compound & space group & system & method & remark & result & experiment \\
\hline
Pb₂SSe & Pm & tellurium incorporated on the sulfur sublattice (Te_{S}) (site 1 of 3), sublattice concentration 1/12 & r2SCAN+rVV10 & doubtful: the cells may differ in a second way, such as a distortion that only some of them made, so their differences needn't come from the stated change & calculated largest spacing between adjacent energy levels near the Fermi level 0.620 eV; calculated gap between the highest occupied and lowest unoccupied levels 0.620 eV & undoped PbS0.5Se0.5 (alloy, Fm-3m): band gap 0.33 eV (300 K) \\
stannite Cu₂ZnGeS₄ & - & nickel incorporated on the copper sublattice (Ni_{Cu}), sublattice concentration 1/10 & r2SCAN+rVV10 & doubtful: the run may have ended in a false, metastable or unconverged electronic or spin state & calculated largest spacing between adjacent energy levels near the Fermi level 0.284 eV; calculated gap between the highest occupied and lowest unoccupied levels 0.000 eV & undoped Cu2ZnGeS4 (stannite, I-42m): band gap 2.25 eV (300 K, direct) \\
Sc₄InAlN₆ & Pmm2 & tin incorporated on the indium sublattice (Sn_{In}), sublattice concentration 1/4 & r2SCAN meta-GGA & - & calculated largest spacing between adjacent energy levels near the Fermi level 1.061 eV; calculated gap between the highest occupied and lowest unoccupied levels 0.000 eV & - \\
InVO₄-I & - & hafnium incorporated on the indium sublattice (Hf_{In}) (site 2 of 2), sublattice concentration 1/4 & HSE06 hybrid DFT & - & calculated largest spacing between adjacent energy levels near the Fermi level 2.973 eV; calculated gap between the highest occupied and lowest unoccupied levels 0.208 eV; total spin magnetic moment of the cell 1 μB; largest on-site spin moment 0.526 μB & - \\
Sn₂Pt₂SSe₇ & P1 & - & evGW0@r2SCAN & - & calculated largest spacing between adjacent energy levels near the Fermi level 1.187 eV; calculated gap between the highest occupied and lowest unoccupied levels 1.187 eV & - \\
Sr₂FeNbO₆ & Fm3̄m & - & HSE06 hybrid DFT & not the ground state & calculated largest spacing between adjacent energy levels near the Fermi level 2.653 eV; calculated gap between the highest occupied and lowest unoccupied levels 2.653 eV; largest on-site spin moment 4.187 μB & band gap 2.06 eV (cubic double perovskite) \\
BeAg₂GeS₄ & I4̄ & indium incorporated on the germanium sublattice (In_{Ge}), sublattice concentration 1/4 & r2SCAN+D3(BJ) & - & calculated largest spacing between adjacent energy levels near the Fermi level 1.839 eV; calculated gap between the highest occupied and lowest unoccupied levels 0.000 eV & - \\
Mn₃ZnF₈ & C222 & neutral fluorine vacancy (V_{F}) (site 2 of 3), 36 atoms per supercell & CAM-B3LYP & not the ground state; doubtful & calculated largest spacing between adjacent energy levels near the Fermi level 4.098 eV & - \\
Co2MoSi3 & R3m & Al substituting for Si (site 1 of 3), 1 in 12 & HSE06 hybrid DFT & - & calculated largest spacing between adjacent energy levels near the Fermi level 0.418 eV; calculated gap between the highest occupied and lowest unoccupied levels 0.000 eV & - \\
Rb₂KAu₃Bi₂ & R3̄m & - & HSE06 hybrid DFT & - & calculated largest spacing between adjacent energy levels near the Fermi level 1.429 eV; calculated gap between the highest occupied and lowest unoccupied levels 1.429 eV & - \\
GaAl₆As₇ & I4̄m2 & neutral lithium interstitial (Liᵢ), 28 atoms per supercell & HSE06 hybrid DFT & - & calculated largest spacing between adjacent energy levels near the Fermi level 1.843 eV; calculated gap between the highest occupied and lowest unoccupied levels 0.000 eV & - \\
gasparite-(La) (LaAsO₄) & - & neutral arsenic vacancy (V_{As}), 24 atoms per supercell & evGW0@r2SCAN & - & calculated largest spacing between adjacent energy levels near the Fermi level 4.934 eV; calculated gap between the highest occupied and lowest unoccupied levels 4.934 eV & - \\
CdI2-type SiS2 & P-3m1 & - & r2SCANh & - & calculated largest spacing between adjacent energy levels near the Fermi level 2.359 eV; calculated gap between the highest occupied and lowest unoccupied levels 2.359 eV & - \\
Pb5Sn3S8 & Pmm2 & - & HSE06 hybrid DFT & - & calculated largest spacing between adjacent energy levels near the Fermi level 0.390 eV; calculated gap between the highest occupied and lowest unoccupied levels 0.390 eV & - \\
Zn₄SSe₃ & Amm2 & tellurium incorporated on the sulfur sublattice (Te_{S}), Te doping level: 16.7% & HSE06 hybrid DFT & - & calculated largest spacing between adjacent energy levels near the Fermi level 2.427 eV; calculated gap between the highest occupied and lowest unoccupied levels 2.427 eV & - \\
HfWO5 & Pm & neutral W vacancy (site 2 of 2), 28-atom cell & DFT (PBEsol) & doubtful: the cell isn't fully relaxed & calculated largest spacing between adjacent energy levels near the Fermi level 1.500 eV; calculated gap between the highest occupied and lowest unoccupied levels 0.000 eV & - \\
HgZn₃S₄ & Pm & neutral sulfur self-interstitial (Sᵢ), 32 atoms per supercell & HSE06 hybrid DFT & - & calculated largest spacing between adjacent energy levels near the Fermi level 1.959 eV; calculated gap between the highest occupied and lowest unoccupied levels 1.959 eV & - \\
3C-SiC & - & oxygen incorporated on the carbon sublattice (O_{C}), sublattice concentration 1/27 & HSE06 hybrid DFT & - & calculated largest spacing between adjacent energy levels near the Fermi level 2.063 eV; calculated gap between the highest occupied and lowest unoccupied levels 0.402 eV & undoped SiC (3C, F-43m): band gap 2.2 eV (bulk) \\
Cd₄Zn₄S₃Se₅ & P3m1 & - & DFT-LDA & - & calculated largest spacing between adjacent energy levels near the Fermi level 0.553 eV; calculated gap between the highest occupied and lowest unoccupied levels 0.553 eV & - \\
In₄Ga₂Se₅S & P3m1 & neutral gallium-on-indium antisite (Ga_{In}) (site 1 of 4), 36 atoms per supercell & HSE06+D3(BJ) & - & calculated largest spacing between adjacent energy levels near the Fermi level 1.252 eV; calculated gap between the highest occupied and lowest unoccupied levels 1.252 eV & - \\
Zn₃S₂Te & P3m1 & iodine incorporated on the tellurium sublattice (I_{Te}), sublattice concentration 1/4 & HSE06 hybrid DFT & - & calculated largest spacing between adjacent energy levels near the Fermi level 1.541 eV; calculated gap between the highest occupied and lowest unoccupied levels 0.000 eV & - \\
SnSi5Ge6 & P2 & - & DFT-LDA & - & calculated largest spacing between adjacent energy levels near the Fermi level 0.357 eV; calculated gap between the highest occupied and lowest unoccupied levels 0.357 eV & - \\
CdInAlSe₄ & I4̄ & phosphorus incorporated on the selenium sublattice (P_{Se}), sublattice concentration 1/20 & r2SCAN meta-GGA & - & calculated largest spacing between adjacent energy levels near the Fermi level 1.228 eV; calculated gap between the highest occupied and lowest unoccupied levels 1.228 eV & - \\
coesite (SiO₂) & - & lithium incorporated on the silicon sublattice (Li_{Si}) (site 1 of 2), sublattice concentration 1/8 & GW (G₀W₀@r2SCAN) & - & calculated largest spacing between adjacent energy levels near the Fermi level 4.135 eV; calculated gap between the highest occupied and lowest unoccupied levels 2.363 eV & undoped SiO2 (amorphous, fused silica): band gap 9.0 eV (298 K) \\
CsRb₂IrO₄ & I4̄m2 & sulfur incorporated on the oxygen sublattice (S_{O}), sublattice concentration 1/16 & HSE06 hybrid DFT & - & calculated largest spacing between adjacent energy levels near the Fermi level 1.605 eV; calculated gap between the highest occupied and lowest unoccupied levels 1.605 eV; total spin magnetic moment of the cell 8 μB; largest on-site spin moment 0.808 μB & - \\
YPb2SbO6 & C2/m & - & DD-r2SCANH & - & calculated largest spacing between adjacent energy levels near the Fermi level 3.948 eV; calculated gap between the highest occupied and lowest unoccupied levels 3.948 eV & - \\
thortveitite-type Sc2Ge2O7 & C2/m & V substituting for Ge, 25% V & DFT (PBEsol) & doubtful & calculated largest spacing between adjacent energy levels near the Fermi level 3.135 eV & - \\
Sn₅O₆ & P2₁/c & - & DD-RSH-CAM & - & calculated largest spacing between adjacent energy levels near the Fermi level 2.366 eV; calculated gap between the highest occupied and lowest unoccupied levels 2.366 eV & - \\
Bi₂Se₃ & P2₁/m & - & HSE06 hybrid DFT & - & calculated largest spacing between adjacent energy levels near the Fermi level 1.494 eV; calculated gap between the highest occupied and lowest unoccupied levels 1.494 eV & Bi2Se3 (tetradymite, R-3m): band gap 0.27 eV (298 K) \\
Ga2AlP3 & Cc & neutral Al vacancy, 48-atom cell & DD-r2SCANH & - & calculated largest spacing between adjacent energy levels near the Fermi level 1.273 eV; largest on-site spin moment 0.390 μB & - \\
AgNCO & P2₁/m & arsenic incorporated on the oxygen sublattice (As_{O}), sublattice concentration 1/8 & optB86b-vdW & doubtful & calculated largest spacing between adjacent energy levels near the Fermi level 0.688 eV & - \\
CaBiS₂Br & C2/m & arsenic incorporated on the sulfur sublattice (As_{S}) (4-fold site), sublattice concentration 1/12 & HSE06 hybrid DFT & doubtful & calculated largest spacing between adjacent energy levels near the Fermi level 1.382 eV & - \\